Crystal, Symmetry, Case, Method, Remark, Result, expt.
MoVSi, No. 129, -, SCAN, -, density of states within about 0.2 eV of the Fermi level 0.600 states/eV per atom, -
LiHgN, No. 160, -, r2SCAN meta-GGA, -, density of states within about 0.2 eV of the Fermi level 0.249 states/eV per atom, -
Ba5N2S2, C2/m, -, DFT (PBEsol), -, transverse speed of sound in a polycrystal 1.726 km/s; elastic Debye temperature 188.3 K, -
AgAuAl2O4, No. 187, -, DFT-LDA, -, calculated band gap 0.47 eV, -
Ca2Pd3Zn, R-3m, -, DFT (PBEsol), without LO-TO splitting, highest zone-center phonon 249 cm-1, -
Ga2AlSb3, No. 21, -, optB86b-vdW, doubtful: it includes the strain energy of another functional's geometry, formation energy -0.13 eV/atom, -
Sr4SnTe5, No. 166, -, r2SCAN meta-GGA, without LO-TO splitting, highest zone-center phonon 161 cm-1, -
Ta6CN5, No. 38, -, HSEsol, -, volume 11.2 Å³/atom, -
Ru3PtGeSi3, No. 99, -, vdW-DF3-opt2, doubtful: it includes the strain energy of another functional's geometry, formation energy -0.38 eV/atom, -
BaAgGaSn2, No. 107, -, r2SCAN meta-GGA, -, "resistivity times mean free path, ρλ (along c) 33.30 10⁻¹⁶ Ω m²", -
Ca2ZnAuN, No. 123, -, SevenNet-l3i5 (machine-learned potential), -, elastic constant C44 30.80 GPa; Poisson's ratio (Hill average) 0.279; longitudinal speed of sound in a polycrystal 4.097 km/s; transverse speed of sound in a polycrystal 2.267 km/s; elastic Debye temperature 280.4 K, -
ZrFe4Pd, No. 216, -, vdW-DF-cx, -, density of states within about 0.2 eV of the Fermi level 0.986 states/eV per atom; spin polarisation near the Fermi level -33.54 %; largest spin moment on one atom 2.160 μB, -
ordered Sn0.2Si0.4Ge0.4, No. 8, -, SOGGA, -, volume 23.4 Å³/atom, -
CsAlSi, No. 187, -, PET-OMAD-S (machine-learned potential), -, elastic constant C44 10.78 GPa; Poisson's ratio (Hill average) 0.232; longitudinal speed of sound in a polycrystal 4.105 km/s; transverse speed of sound in a polycrystal 2.425 km/s; elastic Debye temperature 252.8 K, -
β-TeO3, -, -, PET-OMat-S (machine-learned potential), -, volume 12.2 Å³/atom, volume 11.27 Å³/atom (diffraction)
Zn2SeTe, I-42d, -, HSE06 hybrid DFT, doubtful: it includes the strain energy of another functional's geometry, formation energy -0.72 eV/atom, -
Mg4SnSiO8, No. 156, -, TASK, -, hole mass (harmonic mean over directions) 4.417 m_e, -
As5P3, No. 156, uniaxially strained by +1% along [11-20], HSE06+D3(BJ), -, calculated band gap 0.00 eV, -
Sc4SnO8, No. 12, constrained to the Sc4GeO8 lattice, DFT (PBEsol), -, lowest optical phonon at the zone centre (negative if imaginary) 103.2 cm⁻¹; mean electronic relative permittivity 4.413; long-wavelength refractive index (mean over directions) 2.101, -
HgZnSTe, No. 24, uniaxially strained by +0.75% along [001], PET-MAD-S 1.6+D3(BJ) (machine-learned potential), -, mean lattice thermal conductivity at 300 K 1.346 W/(m K); mean lattice thermal conductivity at 300 K with a single isotope of each element 1.357 W/(m K), -
AgAlGeSe4, No. 82, -, HSE06 hybrid DFT, -, electron effective mass 0.21 m_e, -
Hg4SSeTe2, No. 121, "uniaxial strain ∥ [110]: +2.4%, transverse dimensions constant", HSE06 hybrid DFT, -, "energy relative to the unstrained cell 3.853 meV/atom; uniaxial stress, positive in tension 1.688 GPa", -
MgCd3SeTe3, P3m1, +0.75% uniaxial strain along [11-20], DFT (PBEsol), -, volume 32.5 Å³/atom, -
layered LiNbO2, -, -, MN15-L, -, calculated band gap 1.92 eV, -